Q: What does LDA give for 1T-tin(IV) sulfide (biaxially strained by -1% in the (0001) plane)?
A: The direction-averaged hole mass m_h (harmonic mean) is 0.656 mₑ, the E_strain is 2.155 meV per atom and the average in-plane stress (tensile positive) is -1.629 GPa.

Measurements on unstrained GaN (wurtzite, P63mc) find a static permittivity of 9.
Task: estimate the PBEsol result for wurtzite GaN (P63mc) (+0.8% biaxial strain in the (11-20) plane).
Answer: ε_s 10.6

Experiment gives CaO (Fm-3m) a band gap of 7.09 eV (rock-salt).
Q: What does GW (G0W0@PBE) give for B1 calcia?
A: The calculated band gap is 5.94 eV.

Task: estimate the PET-MAD-S 1.6 (machine-learned potential) result for hexagonal KZnAs (P-6m2, no. 187).
Answer: average lattice thermal conductivity at 300 K 4.905 W/mK, κ_L (⊥ c, 300 K) 6.492 W/mK, lattice contribution to the c-axis thermal conductivity at 300 K 1.732 W/mK and mean κ_lat of the monoisotopic crystal at T = 300 K 5.009 W/mK

As measured, Pt (Fm-3m) has an electron–phonon coupling constant of 0.6 (empirical, from tunnelling, Tc and specific heat).
Q: What does r²SCAN give for face-centered cubic platinum?
A: The electron-phonon coupling strength λ is 0.698 and the conduction-electron mean free path at 300 K is 5.057 nm.

Experimentally, AlP (F-43m) has a Debye temperature of 687 K (300 K).
Q: What does LDA give for zinc-blende AlP (F-43m)?
A: The Voigt-Reuss-Hill Poisson ratio ν_VRH is 0.276, the v_L (polycrystal) is 7.991 km s⁻¹, the polycrystalline transverse sound velocity is 4.447 km s⁻¹ and the θ_D^el is 542.8 K.

Experimentally, NiSb (P63/mmc) at ambient pressure has a = 3.935, c = 5.136 Å (diffraction). Experimentally, NiSb (breithauptite, P63/mmc) at ambient pressure has a density of 8.639 g/cm³ (X-ray density).
Task: estimate the PBEsol result for NiAs-type nickel monoantimonide (at p = 15 GPa).
Answer: a-axis length 3.799 Å, length of lattice vector c 4.911 Å, density 9.765 g/cm^3, mean distance to the closest neighbouring atom 2.484 Å, min. Sb–1NN distance 2.513 Å and largest Sb–ligand distance in the first coordination shell 2.513 Å

Task: estimate the r²SCAN result for CsCl-type LiAg (biaxially strained by +1% in the (110) plane).
Answer: lowest ω_opt(Γ) (< 0 if imaginary) 307.7 cm⁻¹